[DFT-r2SCAN] Ca2PtAuN in P4/mmm, no. 123, P atom occupying a N lattice site (P_N), 1 in 8: density of states within about 0.4 eV of the Fermi energy = 0.421 states/eV per atom
[AM05] SrCa3Zn in Cm, (010) surface, 6.2 Å film (remark: doubtful: it includes the strain energy of another functional's geometry): surface energy per unit area = 0.76 J m-2
[DFT-HSE06] AlSb in F-43m, Fe substituting for Al, 1 in 27 (remark: doubtful): ΔE_sub = 1.58 eV
[DFT-PBEsol] SrCu4Ga4 in I4/m, no. 87: minimum optical phonon frequency ω_min at the Γ point (imaginary modes negative) = 29.99 1/cm
[BEEF-vdW] In2GaP2As in P-3m1, Sn substituting for As, 1 in 4: density of states within about 0.4 eV of the Fermi energy = 0.434 states/eV per atom
[DFT-r2SCAN] Al6C3N2 in R-3m, no. 166, W atom occupying an Al lattice site (W_Al) (next to 1 N), 1 in 24: unit cell dimension a = 3.271 Å, c = 40.13 Å, ⟨dNN⟩ at the dopant site = 1.881 Å, relative variation of the volume per atom = 0.615 %
[DFT-PBEsol] ZnPb3Se4 in Pm-3m, no. 221: volume = 26.1 Å3/atom
[DFT-HSE06] Cs2TeI4(101) surface in I4/mmm, no. 139, 12.9 Å film: computed direct gap Eg,dir = 2.615 eV
[r²SCAN+D3(BJ)] TaPt2Se4STe in Cm: density = 8.725 g/cm3, mean nearest-neighbour distance = 2.499 Å, unit cell dimension a = 13.57 Å, b-axis lattice constant = 3.614 Å, c = 8.415 Å, conventional unit-cell parameter β = 105.0 deg
[DFT-r2SCAN] pyrochlore In2Ge2O7, Y atom occupying an In lattice site (Y_In), 1 in 8: ΔE_sub = -5.56 eV
[DFT-r2SCAN] BaCaMnTe3 in Cmcm, no. 63, Sb atom occupying a Te lattice site (Sb_Te) (6-fold site), 1 in 18 (remark: not the ground state): total spin magnetic moment of the cell = 29 μ_B, largest single-site spin moment (m_max) = 4.449 μ_B
[PBEsol+DMFT] Li2MnSnSe4 in I-4, Cr substituting for Mn, 1 in 4: largest local d moment surviving at long times in the paramagnet = 4.797 μ_B, largest instantaneous d-electron local moment = 4.819 μ_B
[DFT-HSE06] SrGaAlSe4(101) surface in P4/nbm, no. 125, 12.0 Å film: computed direct gap Eg,dir = 2.878 eV
[r²SCAN+rVV10] TaFe2Sn in Fm-3m, no. 225, Ga atom occupying a Sn lattice site (Ga_Sn), 1 in 8 (remark: not the ground state): density of states within about 0.4 eV of the Fermi energy = 0.917 states/eV per atom, electron spin polarization in an energy window around EF = -57.61 %, total spin magnetic moment of the cell = 26.14 μ_B, largest single-site spin moment (m_max) = 2.196 μ_B
[DFT-PBEsol] AlN: volume = 10.5 Å3/atom [lab value: volume = 10.43 Å³/atom (diffraction)]
[HISS] CrB-type ScSi, Ru atom occupying a Si lattice site (Ru_Si), 1 in 14: density of states within about 0.4 eV of the Fermi energy = 0.419 states/eV per atom
[r²SCANh] Li3BrI2 in Imm2, no. 44, Te atom occupying an I lattice site (Te_I), 1 in 18: computed width of the largest electronic gap close to EF = 3.155 eV, computed energy gap between occupied and unoccupied states = 1.530 eV, total spin magnetic moment of the cell = 1 μ_B, largest single-site spin moment (m_max) = 0.559 μ_B
[DFT-HSE06] Ca4AsBiO in I4mm, N substituting for O, 1 in 5: computed width of the largest electronic gap close to EF = 1.667 eV, computed energy gap between occupied and unoccupied states = 0.000 eV
[DFT-r2SCAN] Pt9Pd2Au in P4/mmm, no. 123: unit cell dimension a = 3.952 Å, c = 11.81 Å
[r²SCAN+SOC] AuZn4Ga(110) surface in P4/mmm, no. 123, 7.3 Å film: surface energy per unit area = 0.49 J m-2
[HISS] SrMg2Cu2Sn2 in R-3m: density of states within about 0.4 eV of the Fermi energy = 0.159 states/eV per atom
[DFT-PBEsol] Sc3Pd2Ni(10-10) surface in P-3m1, no. 164, 7.9 Å film: computed E_gap = 0.00 eV
[DFT-r2SCAN] Sc2SiGe in Pm, no. 6: density of states within about 0.4 eV of the Fermi energy = 0.481 states/eV per atom, formation energy referenced to the Cmcm phases of ScSi and ScGe = 8.193 meV/atom
[BEEF-vdW] Nb3WC4 in Fmm2 (remark: doubtful: it includes the strain energy of another functional's geometry): formation energy = -0.17 eV/atom
[OFR2] SrIn5 in F-43m, no. 216, neutral Sr vacancy (V_Sr), 24-atom cell (remark: doubtful): density of states within about 0.4 eV of the Fermi energy = 0.500 states/eV per atom
[PBEsol+DMFT] LaCoAs2(100) surface in P4/nmm, no. 129, 11.7 Å film: largest local d moment surviving at long times in the paramagnet = 0.317 μ_B, largest instantaneous d-electron local moment = 1.448 μ_B, quasiparticle mass renormalisation = 1.351
[MACE-MPA-0 (machine-learned potential)] RhCu2Al4 in Cmmm, neutral Cu-on-Rh antisite, 42-atom cell, from the pure elements: ΔEf = 2.26 eV
[DD-PBE0] BaHBr2 in Pm, no. 6: computed E_gap = 7.10 eV
[DFT-PBEsol] LaRuSbO6(11-20) surface in P312, no. 149, 5.3 Å film: net magnetic moment μ = 0.05 μB per atom
[DFT-HSE06] Na3CuHg2Ge2S8 in C2, no. 5: computed E_gap = 1.72 eV
[DFT-r2SCAN] MgZnO2(100) surface in P4/nmm, no. 129, 7.5 Å film: surface energy per unit area = 2.10 J m-2
[optPBE-vdW] TiCo2Al in P4/mmm, no. 123, Zr atom occupying a Ti lattice site (Zr_Ti), 1 in 8: density of states within about 0.4 eV of the Fermi energy = 0.686 states/eV per atom, electron spin polarization in an energy window around EF = 20.15 %, total spin magnetic moment of the cell = 6.344 μ_B, largest single-site spin moment (m_max) = 0.475 μ_B